Within PET-MAD-S 1.6 (machine-learned potential), Rb2Cd2H4ClF in I4/mmm, no. 139 (remark: without LO-TO splitting) is found to have a highest optical phonon frequency at Γ of 1066 1/cm. Within WC, CuAg2SnTe4 in I-42m, no. 121 (remark: doubtful: it includes the strain energy of another functional's geometry) is found to have a formation energy from the elements of 0.0 eV/atom. Within r²SCAN+SOC, CaTiPt2In in I-4m2, no. 119 is found to have a DOS near E_F (about ±0.2 eV) of 0.850 states/eV per atom. Y3Fe2In in P4/mmm, no. 123 was studied in HSE06 (remark: doubtful: it relaxed to a cell whose proportions differ from the given one's by over 8%), where its calculated energy band gap equals 0.0 eV. Within PBEsol, PdNi2Al in P4/mmm (at 5 GPa) is found to have a volume of 12 Å^3/atom. YCo2P2 in Fmmm, no. 69 was studied in r2SCAN, where its volume equals 14 Å^3/atom. Within PBEsol, Pt3Ge in Pm-3m (on the lattice of Ni3Ge) is found to have a wavenumber of the lowest-lying optical phonon at the Brillouin zone centre (negative if imaginary) of 179.4 1/cm. AgGaSTe in Cc, no. 9 was studied in HSE06, where its formation energy from the elements equals -0.5 eV/atom. rock salt hafnium(III) nitride was studied in r2SCAN (remark: without LO-TO splitting), where its highest optical phonon frequency at Γ equals 494 1/cm. VNiGa2 in P4/mmm, no. 123 was studied in PET-OMat-S (machine-learned potential), where its G_Hill equals 58.77 GPa, its Young's modulus E in the Hill approximation equals 155.3 GPa, its elastic stiffness c11 equals 232.4 GPa, its elastic stiffness c12 equals 73.42 GPa, its elastic stiffness c13 equals 129.7 GPa and its elastic stiffness c33 equals 175.2 GPa. SiAsS in P-1 (+2.4% uniaxial strain along [100], other dimensions held) was studied in rev-vdW-DF2, where its ΔE vs. the undeformed cell equals 1.469 meV atom⁻¹ and its uniaxial stress σ (positive in tension) equals 0.824 GPa. In2Ga2SbAs3 in P3m1, no. 156 was studied in PET-OMat-S (machine-learned potential), where its G_Hill equals 26.37 GPa, its Young's modulus E in the Hill approximation equals 67.04 GPa, its elastic stiffness c11 equals 85.90 GPa, its elastic stiffness c12 equals 34.59 GPa, its elastic stiffness c13 equals 23.26 GPa and its elastic stiffness c33 equals 106.0 GPa. Within r²SCAN+SOC, AgAl3As2Se2 in P-4m2, no. 115 is found to have a m_h* (harmonic average over directions) of 0.389 mₑ. Cu2SnGeTe4 in Fmm2, no. 42 (lattice parameters set to Na2SnGeTe4 values) was studied in EV93, where its calculated energy band gap equals 0.0 eV. Within HSE06, pyrite-type MgSe2 in Pa-3 is found to have a calculated energy band gap of 2.7 eV. Within LAK, Y4P3Se in I4/mmm, no. 139 is found to have a formation energy from the elements of -1.9 eV/atom. Cd3ZnSTe3 in R3m, no. 160 (+3% biaxial (11-20) strain at constant perpendicular cell length) was studied in Stillinger-Weber (force field) (remark: without LO-TO splitting), where its highest optical phonon frequency at Γ equals 327 1/cm. Within vdW-DF3-opt1, Y6C3SeS2 in C2/m, no. 12 is found to have a formation energy from the elements of -1.4 eV/atom. vanadium metal in Fddd, no. 70 was studied in PBEsol, where its volume equals 13 Å^3/atom. When V (Im-3m) is measured, the volume is 13.78 Å³/atom (diffraction). Within HSE06, 1T-manganese(IV) oxide is found to have a magnetic moment per atom of 1.0 μB/atom. rutile-type ruthenia was studied in CHGNet 0.3.0 (machine-learned potential), where its volume equals 11 Å^3/atom. When RuO2 (P42/mnm) is measured, the volume is 10.45 Å³/atom (diffraction). Within CAM-B3LYP, RbIrS2 in R-3m, no. 166 (lattice parameters set to CsIrS2 values) is found to have a calculated energy band gap of 5.2 eV. Within AK13, MgHgS2 in Pmc21 is found to have a calculated energy band gap of 2.5 eV. MgHg3Zn2S2Se4 in P1, no. 1 was studied in PBEsol, where its bulk modulus B_0 equals 57 GPa. Within GW (G₀W₀@r²SCAN), NaLiNb2O4 in P-3m1, no. 164 ((1+1) SL) is found to have a calculated energy band gap of 2.4 eV. CoPt3O6 in Cmmm, no. 65 was studied in PBEsol+DMFT (remark: not the ground state), where its calculated energy band gap equals 0.5 eV. TlGa4AlSb6 in P3m1, no. 156 was studied in PBEsol, where its wavenumber of the lowest-lying optical phonon at the Brillouin zone centre (negative if imaginary) equals 20.86 1/cm. PtSSe in R-3m (+3.6% shear strain between [1-100] and [0001]) was studied in r²SCAN+D3(BJ), where its ΔE vs. the undeformed cell equals 0.932 meV atom⁻¹ and its shear stress τ equals 0.348 GPa. Within HSE06+D3(BJ), HgP2 in P63/mmc, no. 194 (pressurized to 2 GPa) is found to have a wavenumber of the lowest-lying optical phonon at the Brillouin zone centre (negative if imaginary) of 19.02 1/cm. CsCl-type nickel monoaluminide (uniaxially strained by -2% along [110]) was studied in PBEsol (remark: without LO-TO splitting), where its highest optical phonon frequency at Γ equals 319 1/cm. Within PET-OMat-S (machine-learned potential), SrCaSn2Te2S2 in P2/m, no. 10 is found to have a formation energy from the elements of -1.0 eV/atom. Within PBEsol, zinc blende gallium mononitride (+4.5% [110]/[001] shear strain) (remark: without LO-TO splitting) is found to have a highest optical phonon frequency at Γ of 547 1/cm. When unstrained GaN (F-43m) is measured, the highest zone-centre phonon is 552 cm⁻¹.